| crystal | symmetry | system | functional | volume [Å³ per atom] | measured |
|---|---|---|---|---|---|
| tetragonal KMgP | P4/nmm | - | AM05 | 25.0 | - |
| rhombohedral ordered Mg1.5Zn0.5GeO4 | R-3m | - | AM05 | 10.3 | - |
| MgCdGa2Al2O8 | Imm2 | +2% uniaxial strain along [100] | DFT-PBEsol | 10.6 | - |
| ZrMo3S8 | Pmm2 | +1.2% biaxial strain in the (010) plane | PBE+D3(BJ) | 18.5 | - |
| hexagonal NbSTe | P-6m2 | - | PBE+D3(BJ) | 21.5 | - |
| rhombohedral Zr5C2P3 | R-3m | - | DFT (LDA) | 15.4 | - |
| hexagonal NbFeB | P-62m | - | DFT-PBEsol | 10.7 | volume = 11.22 Å³/atom (diffraction) |
| monoclinic La4AgAuCu2Se8 | P2 | +3% [010] uniaxial strain | PET-OMat-S (machine-learned potential) | 25.2 | - |
| orthorhombic TiMo | Cmmm | - | DFT-PBE | 16.0 | - |
| tetragonal SbGaAs2 | P-4m2 | - | DFT-PBE | 29.0 | - |
| monoclinic SnGe6Pb | Pm | -2% (100) biaxial strain | DFT-PBE | 26.9 | - |
| CdZnTe2 | Pmn21 | +1% biaxial strain in the (001) plane | MACE-MPA-0 (machine-learned potential) | 33.6 | - |
| monoclinic La2LuAlO6 | C2/m | -3.6% [010] uniaxial strain | LAK | 12.9 | - |
| B4AsN3 | P-43m | - | GFN1-xTB (tight binding) | 7.7 | - |
| tetragonal RuCoIrSi6 | I4mm | - | PET-OMat-S (machine-learned potential) | 14.6 | - |
| rhombohedral Y2Sc3Al2N7 | R3m | +0.5% (0001) biaxial strain | DFT-PBEsol | 11.3 | - |
| tetragonal ordered Si2.5Ge1.5C | I-4m2 | +2% (001) biaxial strain | PET-OMAD-S (machine-learned potential) | 16.5 | - |
| MgCdTe2 | R3m | - | WC | 34.2 | - |
| hexagonal Ag2InSn | P-6m2 | - | DFT (LDA) | 20.0 | - |
| FeMoPBi | P3m1 | - | MACE-MPA-0 (machine-learned potential) | 16.7 | - |
| SrCaRu2O6 | I-42m | - | DFT-PBEsol | 11.6 | - |
| W2MoSi6 | C222 | -1.2% biaxial strain in the (100) plane | DFT-PBEsol | 13.1 | - |
| monoclinic ordered Ta1.5Nb0.5O5 | Pm | - | DFT-PBE | 14.1 | - |
| AsTaF8 | Cmmm | at 2 GPa | PBE+D3(BJ) | 13.7 | - |